First-principles data

Q: What does r2SCAN+rVV10 give for Li3GdCl6 (C2)?
A: The density is 2.98 g/cm³, the energy above competing phases is 37 meV/atom and the cohesive energy is 4.02 eV/atom.

Experiment gives NaNO3 (nitratine, R-3c) a shear modulus of 12 GPa (single crystal, 298 K, isotropic average).
Task: estimate the DFT (r2SCAN) result for NaNO3 (P63/m).
Answer: shear modulus 11 GPa and Young's modulus 28 GPa

Q: What does hybrid DFT (HSE06) give for BaAl2B2O7 (Pmn2_1)?
A: The formation energy is -2.93 eV/atom.

Task: estimate the r2SCAN+U result for Cs2Co2O5 (Cccm).
Answer: formation energy -1.19 eV/atom

Task: estimate the r2SCAN+U+rVV10 result for RbMnWBr6 (P-6m2).
Answer: formation energy -1.12 eV/atom

Q: What does r2SCAN+U give for RbFe2OCl5 (P-1)?
A: The calculated least direct gap is 2.56 eV.

Q: What does DFT-PBE give for dirubidium manganese tetrachloride (Rb2MnCl4) (P2_1/m)?
A: The formation energy is -1.66 eV/atom.

Q: What does DFT-PBE give for Sc2FeIr3 (P-3m1)?
A: The net magnetic moment is 0.72 μB/atom.

Task: estimate the DFT (r2SCAN) result for ZrTi3Mo2 (Cmmm).
Answer: formation energy 0.01 eV/atom

Task: estimate the r2SCAN+U result for Li3V2O5 (Fddd).
Answer: formation energy -2.46 eV/atom

Measurements on TlAuF6 (P41212) find a volume of 14.27 Å³/atom (diffraction).
Task: estimate the DFT (r2SCAN) result for TlAuF6 (R-3m).
Answer: volume 16.0 Å³/atom

Task: estimate the HSE06+D3 result for Na2LaBiTe4 (P2/m).
Answer: volume 31.4 Å³/atom

Task: estimate the DFT (r2SCAN) result for MgFeInTe4 (P3m1).
Answer: calculated band gap 0.24 eV

Q: What does r2SCAN+U give for NiCoPt2O6 (Cmmm)?
A: The density is 9.47 g/cm³ and the energy above competing phases is 28 meV/atom.

Q: What does DFT (r2SCAN) give for UNi2Ga (P6_3/mmc)?
A: The net magnetic moment is 0.00 μB/atom.

Q: What does r2SCAN+D3 give for SrLaO2Br (Cmmm)?
A: The volume is 22.3 Å³/atom.

As measured, Y3Ni2 (P41212) has a density of 5.52 g/cm³ (X-ray density, X-ray diffraction).
Q: What does DFT (r2SCAN) give for Y3Ni2 (C2/m)?
A: The density is 5.62 g/cm³, the energy above competing phases is 5 meV/atom, the cohesive energy is 4.63 eV/atom and the states at Fermi level is 0.80 per eV per atom.

Task: estimate the hybrid DFT (HSE06) result for AgAuSe (Imma).
Answer: calculated band gap 3.34 eV

Q: What does r2SCAN+D4 give for P2ICl7 (Cm)?
A: The formation energy is -0.67 eV/atom.

Q: What does r2SCAN+rVV10 give for Cs2NaUBr6 (Fm-3m)?
A: The volume is 37.2 Å³/atom.

Task: estimate the DFT-PBE result for Na2CdZnSb2 (P2_1/m).
Answer: net magnetic moment 0.00 μB/atom

Q: What does hybrid DFT (HSE06) give for Ca3B2O4F4 (C2)?
A: The calculated band gap is 7.28 eV.

Q: What does DFT (r2SCAN) give for HfNiBi (Pmma)?
A: The formation energy is -0.39 eV/atom.

Q: What does r2SCAN+rVV10 give for monocalcium gallate (CaGa2O4) (Fd-3m)?
A: The formation energy is -2.42 eV/atom.